Calculated properties

tetragonal ordered BaMg$_{0.5}$Zn$_{1.5}$Au$_{2}$ in P$\bar{4}$m2, No. 115 was studied in TASK, where its DOS within ~0.4 eV of E$_{F}$ equals 0.442 states/eV per atom.
Within r2SCAN meta-GGA, rhombohedral Fe$_{5}$Co$_{3}$ in R$\bar{3}$m, No. 166 is found to have a DOS within ~0.4 eV of E$_{F}$ of 0.319 states/eV per atom, a spin polarisation near the Fermi level of -15.07 % and a largest atomic spin magnetic moment of 2.993 Bohr magnetons.
Within DFT (PBEsol), neutral $\mathrm{S_{Sn}}$ in a sheet of ZrSnS$_{4}$ (36-atom simulation cell) (remark: doubtful) is found to have a valence band maximum below the vacuum level of 6.64 eV.
rhombohedral TiCoSi$_{4}$ in R$\bar{3}$m, No. 166 was studied in r2SCAN meta-GGA, where its E$_{f}$ equals -0.38 eV atom⁻¹.
Within rev-vdW-DF2, $\mathrm{As_{Sb}}$ in tetradymite-type Sb$_{2}$SeTe$_{2}$ (3.85% As substitution) is found to have a theoretical HOMO-LUMO gap of 0.065 eV.
Within DFT (PBEsol), the (110) face of cubic Ba$_{2}$PoMnO$_{6}$ in Fm$\bar{3}$m, No. 225 (5.8 Å thick layer) (remark: not the ground state) is found to have a largest atomic spin magnetic moment of 2.186 Bohr magnetons.
Within r2SCAN meta-GGA, the (100) face of orthorhombic Ti$_{2}$RuNiGe$_{2}$ in Pmn2$_{1}$, No. 31 (3.8 Å thick layer) is found to have a WF of 4.57 eV.
Within r2SCAN meta-GGA, the (100) face of tetragonal TaNi$_{7}$As$_{2}$ in I4/mmm, No. 139 (7.3 Å thick layer) is found to have a nearest-neighbor distance averaged over all atoms of 2.349 Å, a film thickness measured between the outermost atomic centers of 5.627 Å and a min. internuclear distance of 2.232 Å.
Within r2SCAN meta-GGA, tetragonal TaW$_{4}$Ir$_{5}$ in P4/mmm, No. 123 is found to have a theoretical band gap E$_{g}$ of 0.00 eV.
The (110) face of tetragonal Mg$_{5}$Pd$_{4}$Sn in P4/mmm, No. 123 (4.4 Å thick layer) was studied in HSE06 hybrid DFT, where its WF equals 3.97 eV.
$\mathrm{Ca_{Pd}}$ in pyrite-type PdN$_{2}$ (substituted fraction x = 1/8) was studied in LAK (remark: doubtful: it includes the strain energy of another functional's geometry), where its substitutional energy equals -3.11 eV.
hexagonal Co$_{6}$BSiGe in P$\bar{6}$, No. 174 was studied in SevenNet-0 (machine-learned potential) (remark: doubtful: it relaxed to a cell whose proportions differ from the given one's by over 8%), where its E$_{f}$ equals -0.33 eV atom⁻¹.
Within SevenNet-l3i5 (machine-learned potential), the (110) surface of Nb2MoCo in Fm-3m (4.4 Å film) is found to have a surface energy per unit area of 1.64 J/m².
Se substituting for P in Cr6AlP in Pm-3 (1 in 4) was studied in r2SCAN meta-GGA, where its a equals 4.508 Å, its ⟨d⟩ from the doped site to its 12 NNs equals 2.551 Å and its change in average atomic volume equals 1.033 %.
Within MACE-MPA-0 (machine-learned potential), neutral $\mathrm{V_{Pd}}$ (site 4 of 7) in triclinic Pd$_{13}$Ni$_{2}$ in P$\bar{1}$, No. 2 (Ni-rich environment, 30 atoms per supercell) is found to have a defect formation enthalpy ΔH$_{f}$ of 1.27 eV.
Within r2SCAN meta-GGA, tetragonal Cs$_{3}$MnCl$_{5}$ in I4/mcm, No. 140 is found to have a largest atomic spin magnetic moment of 4.386 Bohr magnetons.
Within SevenNet-0 (machine-learned potential), orthorhombic Nb$_{5}$Co$_{6}$Pt in Immm, No. 71 (remark: doubtful: it relaxed to a cell whose proportions differ from the given one's by over 8%) is found to have an E$_{f}$ of -0.11 eV atom⁻¹.
Neutral $\mathrm{V_{Zr}}$ (site 3 of 3) in rhombohedral Hf$_{2}$Zr$_{5}$C$_{7}$ in R$\bar{3}$m, No. 166 (42-atom supercell, referenced to the pure elements) was studied in DFT (PBEsol), where its defect formation enthalpy ΔH$_{f}$ equals 9.73 eV.
$\mathrm{Sn_{As}}$ (9-fold site) in hexagonal SrRh$_{6}$As$_{4}$ in P$\bar{6}$m2, No. 187 (substituted fraction x = 1/12) was studied in r²SCAN+SOC (remark: doubtful: it includes the strain energy of another functional's geometry), where its substitutional energy equals 0.45 eV.
$\mathrm{Rh_{Nb}}$ (site 2 of 3) in 4H-NbSe$_{2}$ in P$\bar{6}$m2, No. 187 (substituted fraction x = 1/12) was studied in rVV10, where its DOS within ~0.4 eV of E$_{F}$ equals 0.696 states/eV per atom.
monoclinic USb$_{2}$O$_{6}$ in C2/m, No. 12 was studied in rVV10, where its mean atomic volume equals 15.3 Å³ per atom. When USb2O6 (C2/m) is measured, the volume is 14.96 Å³/atom (diffraction).
monoclinic WSn$_{3}$S$_{5}$Se$_{3}$ in Cm, No. 8 was studied in v2-sregTM, where its DOS within ~0.4 eV of E$_{F}$ equals 0.403 states/eV per atom.
Within HSE06 hybrid DFT, the (11$\bar{2}$0) face of rhombohedral ordered Mg$_{0.25}$Cd$_{0.75}$S$_{0.25}$Te$_{0.75}$ in R3m, No. 160 (4.5 Å thick layer) is found to have a theoretical minimum direct energy gap of 3.047 eV.
The (001) face of monoclinic YNiAu in P2$_{1}$/c, No. 14 (13.7 Å thick layer) was studied in r2SCAN meta-GGA, where its surface energy per unit area equals 1.49 J/m².